First-principles data

We ran GGA-PBEsol on AlPO4 (space group I-4) (at 12 GPa) and found that its volume is 11 Å³ per atom. In the lab, AlPO4 (P3221) at ambient pressure shows a volume of 12.88 Å³/atom (298 K, diffraction).
When hexagonal magnesium diboride (-2.4% biaxial strain in the (11-20) plane, other dimensions held) is calculated with GGA-PBE, the density of states within about 0.2 eV of the Fermi level is 0.228 states/eV per atom, the mean Fermi velocity is 8.490 10⁵ m/s, the Drude plasma energy (mean over directions) is 7.265 eV, the resistivity times mean free path, ρλ (mean over directions) is 8.638 10⁻¹⁶ Ω m², the energy relative to the unstrained cell is 14.10 meV/atom and the mean in-plane stress, positive in tension is -10.30 GPa. In the lab, MgB2 (P6/mmm) shows a plasma energy of 6.3 eV (roughly, along c, from the spectral weight below 1.7 eV, at room temperature, by ellipsometry and reflectivity, on a single crystal).
When ZB indium phosphide (-2% biaxial strain in the (110) plane) is calculated with PBE0@PBE, the theoretical smallest direct gap is 2.011 eV. Experimentally, unstrained InP (zincblende, F-43m) has a band gap of 1.42 eV.
We ran r²SCAN on In₂AgTi (space group P3m1, No. 156) and found that its volume is 21 Å³ per atom.